| crystal | space group | system | theory | remark | highest phonon wavenumber at q = 0 (without LO–TO splitting) [cm-1] | experimental value |
|---|---|---|---|---|---|---|
| cuprite cuprous oxide | - | - | r²SCAN | doubtful; without LO-TO splitting | 656 | highest zone-centre phonon = 605 cm⁻¹ (cuprite, single crystal, infrared reflectance with Kramers-Kronig transformation) |
| ordered LiCl$_{0.8}$Br$_{0.2}$ | I4/mmm, #139 | external pressure of 4 GPa | PET-OMAD-S (machine-learned potential) | without LO-TO splitting | 407 | LiCl0.8Br0.2 (alloy, Fm-3m): highest zone-centre phonon = 189 cm⁻¹ (film, 295 K, far-infrared transmission minimum) |
| CuPt-ordered GaAlAs2 | R3m | - | GFN1-xTB (tight binding) | without LO-TO splitting | 322 | - |
| L10 PdZn | P4/mmm, #123 | +2% axial strain in the [100] direction | GGA-PBEsol | without LO-TO splitting | 211 | - |
| ordered TiSi$_{0.5}$Ge$_{0.5}$ | C2/m, #12 | - | LDA | without LO-TO splitting | 360 | - |
| TiScAl$_{2}$O$_{6}$ | R3, #146 | - | SevenNet-0 (machine-learned potential) | without LO-TO splitting | 652 | - |
| PbNi$_{3}$SnS$_{2}$ | R$\bar{3}$m, #166 | - | GGA-PBE | without LO-TO splitting | 360 | - |
| PbHfO3 | P4mm | - | rev-vdW-DF2 | without LO-TO splitting | 561 | - |
| ε-titanium hydride | I4/mmm, #139 | - | GGA-PBEsol | without LO-TO splitting | 1374 | - |
| rutile tin dioxide | - | (001)-plane biaxial strain: +3% | PET-MAD-S 1.6 (machine-learned potential) | without LO-TO splitting | 710 | unstrained SnO2 (rutile, P42/mnm): highest zone-centre phonon = 779.5 cm⁻¹ (powder, 80 K, Raman spectroscopy) |
| ordered Al$_{0.5}$Ga$_{0.5}$ | P4/mmm, #123 | external pressure of 8 GPa | GGA-PBE | without LO-TO splitting | 284 | - |
| VCr | Pm-3m | - | PET-OMat-S (machine-learned potential) | without LO-TO splitting | 313 | - |